{"compound": "Mg2YAsO6", "space_group": "R3", "system": "R3 order with 23% unlike pairs", "method": "HSE06 hybrid DFT", "total energy with respect to the R3 configuration with 100% unlike-atom pairs [meV per atom]": 6.304}
{"compound": "cubic NiCuGaAl", "space_group": "F-43m", "method": "HSEsol+SOC", "softest optical mode frequency at q = 0 (negative if unstable) [1/cm]": 138.6}
{"compound": "wurtz-stannite Cu2CdSiS4", "system": "+1.5% biaxial strain parallel to (010), zero out-of-plane strain", "method": "r2SCAN meta-GGA", "calculated band gap [eV]": 1.3, "experiment": "unstrained Cu2CdSiS4 (Pmn21): optical gap = 2.52 eV (at an unstated temperature, by diffuse reflectance spectroscopy)"}
{"compound": "ZrAu4", "space_group": "I4/m", "system": "+1% biaxial strain in the (001) plane", "method": "r2SCAN meta-GGA", "V/N [Å³ per atom]": 18}
{"compound": "orthorhombic Au4Cu3", "space_group": "Immm", "method": "r2SCAN meta-GGA", "ΔH_f [eV per atom]": 0.0}
{"compound": "monoclinic SrTa2As2O11", "space_group": "Cm", "system": "fixed SrTa2V2O11 cell", "method": "HSE06 hybrid DFT", "calculated minimum direct energy gap [eV]": 4.216}
{"compound": "rhombohedral GeSn6C", "space_group": "R3m", "method": "r2SCAN meta-GGA", "lattice parameter along the a axis [Å]": 4.362, "cell parameter along the c axis [Å]": 43.19, "volumetric mass density [g/cm3]": 5.577, "avg. NN distance r_NN [Å]": 2.582, "minimum first-shell distance around C [Å]": 2.168, "longest C bond length in the first coordination shell [Å]": 2.168}
{"compound": "Cd5Zn2Se3Te4", "space_group": "R3m", "method": "GGA-PBEsol", "V/N [Å³ per atom]": 30}